| Formula | Space group | Case | Method | Result | lab value |
|---|---|---|---|---|---|
| Hf2C | #164 | - | LDA | volumetric mass density 13.06 g/cm³; ΔE vs. competing phases 64 meV/atom; electronic DOS g(EF) 0.55 per eV per atom | - |
| BaSr7Ti8O24 | Pm-3m | - | r2SCAN | compression modulus 188 GPa | - |
| Cu8Al7NbO16 | #166 | - | B3LYP | average volume per atom 11 A^3/atom | - |
| Zr4Sb3 | I-43d | (611) surface | r2SCAN | surface energy σ 1.2 J/m^2 | - |
| SiS2 | #186 | - | vdW-DF-cx | average volume per atom 18 A^3/atom | SiS2 (I-42d): volume = 21.34 Å³/atom (diffraction) |
| VMo2 | C2/m | - | r2SCAN | volumetric mass density 9.09 g/cm³; ΔE vs. competing phases 8 meV/atom; cohesion energy 5.43 eV per atom; electronic DOS g(EF) 0.54 per eV per atom | - |
| CaGaSn | #194 | (0001) slab | r2SCAN | surface energy σ 0.8 J/m^2 | - |
| LiCuIn2Se4 | #82 | - | HSE06 | calculated band gap Eg 1.5 eV | LiCuIn2Se4 (alloy, I-42d): band gap = 1.5 eV |
| MnAu4 | I4/m | - | r2SCAN | volumetric mass density 16.42 g/cm³; ΔE vs. competing phases -14 meV/atom; cohesion energy 3.56 eV per atom; electronic DOS g(EF) 0.29 per eV per atom | density = 16.7 g/cm³ (ordered tetragonal) |
| LaTa7O19 | P-6c2 | - | HSE06 | ΔHf -3.1 eV per atom | - |
| V5C2 | #12 | (041) slab | r2SCAN | work function Φ 3.7 eV | - |
| HfVB4 | #191 | dilute Sr solute | r2SCAN | ΔH_sol(Sr) 1.87 eV; heat of solution of strontium at its solubility limit 3.94 eV; change in crystal volume on incorporating a single strontium impurity 7.6 Å^3 | - |
| bcc Cr | - | non-spin-polarized | r2SCAN+rVV10 | average volume per atom 11 A^3/atom | Cr (Im-3m): volume = 11.99 Å³/atom (diffraction) |
| D88 Ti5Si3 | - | (11-22) slab | r2SCAN | surface energy σ 2.2 J/m^2 | - |
| Bi17In7O36 | P1 | no spin | r2SCANh | volumetric mass density 8.40 g/cm³ | - |
| Gd2OSe2 | Pnma | - | r2SCAN | compression modulus 71 GPa | - |